First-principles data

Task: estimate the PBEsol result for TiPtSi2 (Cmcm, no. 63).
Answer: volume 15.2 Å³/atom

Q: What does PBEsol give for galena (PbS) (Fm-3m)?
A: The bulk modulus is 60 GPa.
In experiments on PbS (Fm-3m), the bulk modulus is 62 GPa (298 K, adiabatic).

Q: What does PBEsol give for Fe2Pt3Co (P4/mmm)?
A: The formation energy is -0.15 eV/atom.

Q: What does LDA give for a sheet of silicon phosphide (parallel-stacked bilayer, P on top of Si)?
A: The ionization energy is 5.52 eV.

Q: What does PBEsol give for BaSrPb2Br2 (R3m, no. 160) (periodic 1/1 multilayer)?
A: The density is 6.344 g/cm³, the mean distance to the nearest neighbour is 3.117 Å, the lattice constant a is 4.916 Å, the lattice constant c is 29.98 Å, the mean distance from Ba to its 7 nearest neighbours is 3.376 Å and the mean distance from Sr to its 7 nearest neighbours is 3.260 Å.

Q: What does r2SCAN give for Zr2Fe3W (R-3m)?
A: The net magnetic moment is 0.89 μB/atom.

Q: What does PBEsol give for TiMoMgC (P63mc, no. 186)?
A: The formation energy is -0.33 eV/atom.

Task: estimate the HSE06 result for RbKCu2C4 (P-4m2, no. 115) (periodic 1/1 multilayer).
Answer: formation energy 0.23 eV/atom

Task: estimate the PBEsol result for bcc gold.
Answer: volume 17.0 Å³/atom
Experiment gives Au (Fm-3m) a volume of 16.96 Å³/atom (diffraction).

Task: estimate the PET-OMAD-S (machine-learned potential) result for HfZrGa2Sn4 (Cmmm, no. 65) (periodic 1/1 multilayer).
Answer: formation energy -0.27 eV/atom

Task: estimate the r2SCAN result for NbNi2 (Immm, no. 71).
Answer: reflectance at 589 nm 56.83 %, refractive index at 589 nm 4.492, extinction coefficient at 589 nm 3.385, refractive index at 193 nm 0.915 and extinction coefficient at 193 nm 2.406

Task: estimate the r2SCAN result for Ni2Pd2Si (Cmm2, no. 35) (periodic 2/2 multilayer).
Answer: density of states within about 0.4 eV of the Fermi level 0.745 states/eV per atom

Task: estimate the r2SCAN result for BaSr2CaIr4 (Pm) (2 + 2 superlattice).
Answer: volume 27.8 Å³/atom

Q: What does PBEsol give for NiPdB (P4/nbm) (2 + 2 superlattice)?
A: The calculated band gap is 0.00 eV.

Task: estimate the PBEsol result for LaCoGeP (P4/nmm, no. 129).
Answer: density 6.598 g/cm³, mean distance to the nearest neighbour 2.482 Å, lattice constant a 4.050 Å, lattice constant c 9.251 Å and mean distance from Ge to its 5 nearest neighbours 2.328 Å

Q: What does SG4 give for K2AlInSb2 (P2/m, no. 10) (periodic 2/2 multilayer) (remark: doubtful: the gap is so narrow that the bands may be inverted)?
A: The hole mass (harmonic mean over directions) is 0.433 m_e.

Q: What does r2SCAN+rVV10 give for a sheet of Mn2Ga2Se5 (parallel-stacked bilayer, Se on top of Se) (remark: doubtful)?
A: The spin polarisation near the Fermi level is 72.87 %.

Q: What does r2SCAN give for AgCuAuInBi2 (Pm, no. 6) (periodic 2/2 multilayer)?
A: The volume is 23.8 Å³/atom.

Task: estimate the optB88-vdW result for Hf3Ti3Te4Se2 (R32, no. 155) (periodic 1/1 multilayer).
Answer: density of states within about 0.4 eV of the Fermi level 0.346 states/eV per atom

Q: What does r2SCAN give for Sr2Ni4GaGe (P21/m, no. 11) (periodic 2/2 multilayer)?
A: The formation energy is -0.39 eV/atom.

Q: What does MS0 give for RhNi3 (I4/mmm)?
A: The density of states within about 0.4 eV of the Fermi level is 0.892 states/eV per atom, the spin polarisation near the Fermi level is -48.14 % and the largest spin moment on one atom is 0.940 μB.

Task: estimate the vdW-DF3-opt2 result for Ti2ON (P-62m, no. 189) (periodic 2/2 multilayer).
Answer: volume 10.4 Å³/atom

Task: estimate the PET-MAD-S 1.6 (machine-learned potential) result for Ba2Pt2InSnGe4 (P4mm, no. 99) (periodic 1/1 multilayer).
Answer: bulk modulus 75 GPa

Q: What does MS0 give for Ir3NiAu (P2/m, no. 10) (periodic 1/1 multilayer)?
A: The net magnetic moment is 0.26 μB/atom.